DFT results

SnLiSc (space group No. 216) by GGA-PBEsol -> volume per atom 20.2 Å3/atom
Hf2Ta3C5 (space group R-3m) by GGA-PBEsol -> volume per atom 11.4 Å3/atom
Li2MoNi3O8 (space group P63mc) by PBE+U -> volume per atom 10.2 Å3/atom
BiLi7O6 (space group No. 146) by GGA-PBEsol -> volume per atom 9.8 Å3/atom
Nb2LiKO6 (space group No. 146) by GGA-PBE -> volume per atom 13.1 Å3/atom
Ni2GeSi (space group No. 31) by SevenNet-0 (machine-learned potential) -> volume per atom 12.9 Å3/atom
Co2AgPd (space group P-6m2) by MACE-MPA-0 (machine-learned potential) -> volume per atom 14.1 Å3/atom
CdSe (space group No. 225) by GGA-PBEsol -> volume per atom 22.2 Å3/atom [observed: CdSe (P63mc): volume = 28.05 Å³/atom (diffraction)]
zinc-blende InP (space group F-43m), -1% biaxial strain in the (001) plane by Vashishta (force field) -> volume per atom 25.0 Å3/atom [observed: unstrained InP (F-43m): volume = 25.41 Å³/atom (diffraction)]
AsAlO3 (space group R3m), at 4.5 GPa by PBEsol+D3(BJ) -> volume per atom 10.5 Å3/atom
18H-SiC, ε_biax = -1% in the (11-20) plane by Tersoff (force field) -> volume per atom 9.9 Å3/atom [observed: unstrained SiC (R3m): volume = 10.33 Å³/atom (diffraction)]
hcp Ru, ε_biax = -0.8% in the (10-10) plane by PW91 -> volume per atom 13.7 Å3/atom [observed: unstrained Ru (P63/mmc): volume = 13.55 Å³/atom (diffraction)]
Al3Zr4C6 (space group No. 194) by PET-OMat-S (machine-learned potential) -> volume per atom 12.4 Å3/atom
NbNaS2 (space group No. 194) by GGA-PBEsol -> volume per atom 17.5 Å3/atom [observed: volume = 17.81 Å³/atom (diffraction)]
InAl2As2Bi (space group P3m1) by LDA -> volume per atom 26.5 Å3/atom
Nb (space group No. 229) by GGA-PBEsol -> volume per atom 17.5 Å3/atom [observed: volume = 18.07 Å³/atom (diffraction)]
Si3Ge5 (space group No. 215), ε_biax = +0.5% in the (001) plane by Tersoff (force field) -> volume per atom 21.7 Å3/atom
AlGaAsSb (space group No. 25), under uniaxial strain of -2% in the [100] direction by MACE-MPA-0 (machine-learned potential) -> volume per atom 26.3 Å3/atom
Ga5InAs5Sb (space group No. 156) by GFN1-xTB (tight binding) -> volume per atom 25.0 Å3/atom
NbTa2TiC4 (space group No. 8), ε_biax = +1.5% in the (010) plane by GGA-PBEsol -> volume per atom 11.0 Å3/atom
Hf4ZrS2Se8 (space group P-3m1) by PET-OMAD-S+D3(BJ) (machine-learned potential) -> volume per atom 22.0 Å3/atom
TaYO4 (space group No. 115) by GGA-PBE -> volume per atom 11.6 Å3/atom [observed: TaYO4 (P2/c): volume = 12.25 Å³/atom (diffraction)]
Al4TeSe2S (space group No. 156), under uniaxial strain of +1.6% in the [1-100] direction by SevenNet-l3i5+D3(BJ) (machine-learned potential) -> volume per atom 26.1 Å3/atom
AlIn2As3 (space group No. 119), under uniaxial strain of -1% in the [110] direction by MACE-MPA-0 (machine-learned potential) -> volume per atom 27.3 Å3/atom
CuO (space group No. 186) by CHGNet 0.3.0 (machine-learned potential) -> volume per atom 11.4 Å3/atom [observed: CuO (C2/c): volume = 10.13 Å³/atom (diffraction)]
ReMo (space group No. 221), pressurized to 16 GPa by GGA-PBE -> volume per atom 14.7 Å3/atom
CuP2 (space group No. 14) by GGA-PBE -> volume per atom 16.3 Å3/atom [observed: volume = 16.14 Å³/atom (diffraction)]
Cr2CuS4 (space group No. 227), pressurized to 1.5 GPa by GGA-PBEsol -> volume per atom 16.1 Å3/atom [observed: Cr2CuS4 (Fd-3m) at ambient pressure: volume = 16.91 Å³/atom (diffraction)]
B4N3P (space group Imm2) by LDA -> volume per atom 10.2 Å3/atom
CsCl-type RuAl by PET-OMat-S (machine-learned potential) -> volume per atom 13.6 Å3/atom [observed: volume = 13.39 Å³/atom (diffraction)]
TaTiC2 (space group No. 166), under uniaxial strain of -1% in the [0001] direction by PET-OMat-S (machine-learned potential) -> volume per atom 10.7 Å3/atom
ZrSi2N4 (space group Cc) by GGA-PBE -> volume per atom 11.0 Å3/atom